Computed values

Ag2BaGeSi (I4mm) by r²SCAN → atomic volume 22 Å³ per atom
PbSe (I-43m) by r²SCAN+rVV10 → atomic volume 55 Å³ per atom [measured: PbSe (Fm-3m): volume 28.71 Å³/atom (diffraction)]